Calculated properties

When ZrS3 (P21/m) (+4.5% shear strain between [001] and [010]) is calculated with HSE06+D3, the computed smallest direct gap is 2.025 eV, the hole mass (harmonic mean over directions) is 0.783 m_e, the energy relative to the unstrained cell is 1.377 meV/atom and the shear stress is 0.453 GPa. Experimentally, unstrained ZrS3 (P21/m) has a hole mass of 0.49 m_e (along a, nano-ARPES). Experimentally, unstrained ZrS3 (ZrSe3 type, P21/m) has a smallest direct gap of 2.57 eV (single crystal, E perpendicular to b, optical absorption).
We ran HSE06+D3 on Sb₄TeSe₃Cl₄ (P3m1, no. 156) ((0001)-plane biaxial strain: -0.8%) and found that its computed smallest direct gap is 1.677 eV, its energy relative to the unstrained cell is 0.631 meV/atom and its mean in-plane stress, positive in tension is -0.390 GPa.
When Mg₂Cd₂SSe₃ (P3m1, no. 156) is calculated with WC, the computed smallest direct gap is 1.200 eV.
We ran HSE06+D3(BJ) on C₂₆H₁₂Se₈ (P1̄, no. 2) and found that its computed smallest direct gap is 2.312 eV and its hole mass (harmonic mean over directions) is 1.917 m_e.
We ran HSE06 hybrid DFT on Sn₂RbCsO₃ (R3̄m, no. 166) and found that its computed smallest direct gap is 1.832 eV and its hole mass (harmonic mean over directions) is 0.272 m_e.
We ran optB88-vdW on Ta₂NaKO₆ (Amm2, no. 38) (external pressure of 10 GPa) and found that its computed smallest direct gap is 2.424 eV.
We ran HSE06+D3 on BiGaS (C2/m, no. 12) (under biaxial strain of +1% in the (100) plane, other dimensions fixed) and found that its computed smallest direct gap is 0.839 eV, its energy relative to the unstrained cell is 0.803 meV/atom and its mean in-plane stress, positive in tension is 0.563 GPa.
We ran vdW-DF2 on Co₄Sb₄SeS₃ (R3, no. 146) and found that its computed smallest direct gap is 0.834 eV.
When Cd₃Be₂Se₂Te₃ (R3m, no. 160) is calculated with HSEsol, the computed smallest direct gap is 1.315 eV.
We ran HSE06 hybrid DFT on AuSr₂LiO₄ (P4/mmm, no. 123) (under biaxial strain of +2% in the (001) plane, other dimensions fixed) and found that its computed smallest direct gap is 2.954 eV, its hole mass (harmonic mean over directions) is 1.390 m_e, its energy relative to the unstrained cell is 9.175 meV/atom and its mean in-plane stress, positive in tension is 5.351 GPa.
When C₄H₅ClN₂O₄ (P2₁/c, no. 14) (external pressure of 4.5 GPa) is calculated with revPBE0, the computed smallest direct gap is 5.647 eV.
When Pd₂Si₅GeP₄ (P1, no. 1) (uniaxial strain ε = -1.5% along [010]) is calculated with r2SCAN meta-GGA, the computed smallest direct gap is 0.995 eV.
When GaK₃F₆ (I4/m, no. 87) (in the K₃AlF₆ lattice) is calculated with r2SCAN meta-GGA, the computed smallest direct gap is 7.386 eV.
When SnBePAs (Cc, no. 9) is calculated with PBE0, the computed smallest direct gap is 2.174 eV.
We ran M06-SX on Sc₂CI₂ (P3̄m1, no. 164) (under biaxial strain of -1.5% in the (0001) plane, other dimensions fixed) and found that its computed smallest direct gap is 2.109 eV.
When W3S2Se4 (P3m1) is calculated with rev-vdW-DF2, the computed smallest direct gap is 0.784 eV.
We ran WC on BiLi₃O₄ (I4̄3m, no. 217) and found that its computed smallest direct gap is 1.415 eV.
When C5H6N2O5 (P-1) (at 1 GPa) is calculated with DFT-LDA, the computed smallest direct gap is 2.455 eV.
When AgBC₄N₄ (P4̄3m, no. 215) is calculated with GAM, the computed smallest direct gap is 4.752 eV.
We ran HSE06 hybrid DFT on tetragonal Zn₃P₂ ((001)-plane biaxial strain: -3%) and found that its computed smallest direct gap is 1.013 eV, its energy relative to the unstrained cell is 14.03 meV/atom and its mean in-plane stress, positive in tension is -3.790 GPa. As measured, unstrained Zn3P2 (P42/nmc) has a band gap of 1.5 eV (300 K, direct).
When Ta₂Pb₂BaO₈ (R3m, no. 160) is calculated with DFT (PBEsol), the computed smallest direct gap is 3.586 eV.
When Al₄CO₄ (Cmc2₁, no. 36) ((001)-plane biaxial strain: +1%) is calculated with M06-HF, the computed smallest direct gap is 10.30 eV.
When spinel ZnGa2O4 (Fd-3m) is calculated with GW (G0W0@PBEsol), the computed smallest direct gap is 4.539 eV.
We ran DFT (PBEsol) on SnGa₂In₂O₈ (C2/m, no. 12) and found that its computed smallest direct gap is 1.528 eV.
We ran HSE06+D3 on Si₂₀H₄₆N₂O₂Zn₂ (P1̄, no. 2) and found that its computed smallest direct gap is 4.271 eV.
We ran HSE06@PBE on HgBr₂ (Cmc2₁, no. 36) (external pressure of 4.5 GPa) and found that its computed smallest direct gap is 2.608 eV. When HgBr2 (Cmc21) at ambient pressure is measured, the band gap is 3.5 eV (end member of Hg(BrxI1-x)2).
We ran HSE06 hybrid DFT on SnCu₂Cs₂Te₄ (C222, no. 21) and found that its computed smallest direct gap is 0.852 eV and its median energy of the optical transitions is 4.907 eV.
We ran HSE06 hybrid DFT on rutile SnO₂ (P4₂/mnm, no. 136) and found that its computed smallest direct gap is 2.927 eV. Measurements on SnO2 (P42/mnm) find a band gap of 3.5 eV (rutile).
We ran HSE06 hybrid DFT on monoclinic ZrO2 (P21/c) and found that its computed smallest direct gap is 5.265 eV. As measured, it has a smallest direct gap of 5.3 eV (monoclinic, electron energy loss spectroscopy).
We ran TASK on layered NbLiO₂ (uniaxial strain ε = -2.4% along [112̄0]) and found that its computed smallest direct gap is 1.832 eV.
We ran HSE06 hybrid DFT on monoclinic BaBiO3 (C2/m) (+3% uniaxial strain along [001]) and found that its computed smallest direct gap is 2.037 eV, its energy relative to the unstrained cell is 7.314 meV/atom and its uniaxial stress, positive in tension is 4.810 GPa.
When Cd₂Mg₂SSe₂Te (Amm2, no. 38) is calculated with DFT (PBEsol), the computed smallest direct gap is 0.995 eV.